Computed values

At the PBEsol level, LaY2In [P4/mmm] shows a unit-cell edge length a of 3.594 Å, a c-axis lattice parameter of 8.992 Å, a ρ_calc of 6.168 g/cc and an average nearest-neighbour interatomic distance of 3.312 Å. According to DSH, monoclinic In₃GaSb₄Se₄ [Cm] has a calculated band gap of 1.61 eV. At the LDA level, HfS2 [P63mc] shows a cell volume per atom of 21.1 Å3/atom. At the RPA@r2SCAN level, monoclinic In₂Te₂BrI [Cm] shows a ΔEf of -0.63 eV per atom. At the HSE06 level, YAuAgMg [F-43m] shows a ΔEf of -0.56 eV per atom. At the AM05 level, orthorhombic Sr₃CaS₃O [Amm2] shows a calculated band gap of 2.63 eV. According to r2SCAN, orthorhombic WGeSi [F222] has a density of electronic states g(E) within roughly 0.2 eV on either side of the Fermi level of 0.381 states/eV per atom, a Drude ħω_p (rms average over x, y and z) of 3.361 eV and a direction-averaged ρλ of 19.91 10⁻¹⁶ Ω m². At the r2SCAN+SOC level, ε-Au₃In (at a pressure of 9 GPa) shows a density of electronic states g(E) within roughly 0.2 eV on either side of the Fermi level of 0.281 states/eV per atom. According to OFR2, tetragonal WSi [P4/nmm] (+2% axial strain in the [100] direction) has a calculated band gap of 0.00 eV. According to PBEsol, Ge2SnN4 [R3m] (remark: doubtful) has a harmonic mean of the directional hole effective masses of 1.146 m_0. At the PET-MAD-S 1.6 (machine-learned potential) level, Li2CaSiSe4 [I-4] shows a lowest optical phonon frequency at Γ (imaginary shown as negative) of 56.67 1/cm. At the r2SCAN level, Fe2Sb2O7 [C2/m] (on the lattice of Fe2As2O7) (remark: doubtful: it relaxed to a cell whose proportions differ from the given one's by over 8%) shows a density of electronic states g(E) within roughly 0.4 eV on either side of the Fermi level of 0.269 states/eV per atom, a degree of spin polarisation around EF of -85.26 % and a highest spin magnetic moment among all atomic sites of 3.550 μB. At the HSE06 level, CaScCu2Pb2 [P-3m1] shows a calculated band gap of 0.00 eV. At the r2SCAN+rVV10+SOC level, monoclinic Pb₂Sn₂SeSTe₂ [Pm] shows a mixing energy relative to PbSnSTe and PbSnSeTe in the P21/m structure of 1.288 meV atom⁻¹. According to HSE06, rhombohedral In₂Ga₃N₅ [R3m] has a cell volume per atom of 13.0 Å3/atom. At the PET-MAD-S 1.6+D3(BJ) (machine-learned potential) level, monoclinic CsRb₂Ir₃S₆ [Cm] ((001)-plane biaxial strain: -1%) shows a total energy per atom referenced to zero strain of 2.142 meV atom⁻¹ and an avg. in-plane stress (+ = tension) of -1.647 GPa. At the PBEsol level, orthorhombic Sr₄SSe₃ [Pmmm] (remark: without LO-TO splitting) shows a highest Γ-point phonon frequency of 205 1/cm. At the PBEsol level, hexagonal MoWN₂ [P-6m2] shows a cell volume per atom of 11.5 Å3/atom. At the rVV10 level, ScBr2I [C2/m] (remark: doubtful: it relaxed to a cell whose proportions differ from the given one's by over 8%; without LO-TO splitting) shows a highest Γ-point phonon frequency of 276 1/cm. According to r2SCAN, tetragonal LiFeBr₄ [I-4] has a lowest optical phonon frequency at Γ (imaginary shown as negative) of 38.93 1/cm. At the r2SCAN+SOC level, NaDyS2 [R-3m] shows a highest spin magnetic moment among all atomic sites of 4.746 μB and a maximum absolute site-resolved orbital moment m_orb of 0.709 μB. According to WC, tetragonal LaBiO₂Te [I4mm] has a calculated Eg (direct) of 1.075 eV. At the SevenNet-l3i5 (machine-learned potential) level, rhombohedral Ga₃Al₂N₄As [R3m] (remark: doubtful: it relaxed to a cell whose proportions differ from the given one's by over 8%; without LO-TO splitting) shows a highest Γ-point phonon frequency of 732 1/cm. At the TM level, cubic Mg₃HgTe₄ [P-43m] shows a cell volume per atom of 33.5 Å3/atom. At the MGGAC level, trigonal CaMoAsO₆ [P312] (lattice parameters set to BaMoAsO₆ values) shows a density of electronic states g(E) within roughly 0.2 eV on either side of the Fermi level of 0.321 states/eV per atom. According to DD-r2SCANH, tetragonal LiCa₂AlO₄ [I-42m] has a calculated Eg (direct) of 7.222 eV. At the r2SCAN+SOC level, tetragonal VSnO₄ [I4₁md] shows a highest spin magnetic moment among all atomic sites of 1.024 μB and a maximum absolute site-resolved orbital moment m_orb of 0.019 μB. At the PBEsol level, Ba3Lu4O9 [R32] (-2% biaxial strain in the (0001) plane) shows a relative permittivity εr (electronic contribution, averaged over directions) of 4.469, a directionally averaged long-wavelength refractive index of 2.114 and a ne − no of 0.069. According to r2SCAN, hexagonal TaNi₅ [P-62m] has a ρ_calc of 11.43 g/cc, an average nearest-neighbour interatomic distance of 2.488 Å, a unit-cell edge length a of 4.430 Å, a c-axis lattice parameter of 4.055 Å and an average Ta-site bond length (12 nearest neighbors) of 2.565 Å. At the HSE06 level, monoclinic strontium yttrium niobate [C2/m] (lattice parameters set to Sr₂ScNbO₆ values) shows a calculated band gap of 5.07 eV. Experimentally, unstrained Sr2YNbO6 (P21/c) has a band gap of 3.9 eV (powder, diffuse reflectance). At the LDA level, monoclinic Al₂ZrN₂ [C2/m] shows a calculated band gap of 0.00 eV. According to TM, In2As [P63/mmc] has a ΔEf of -0.01 eV per atom.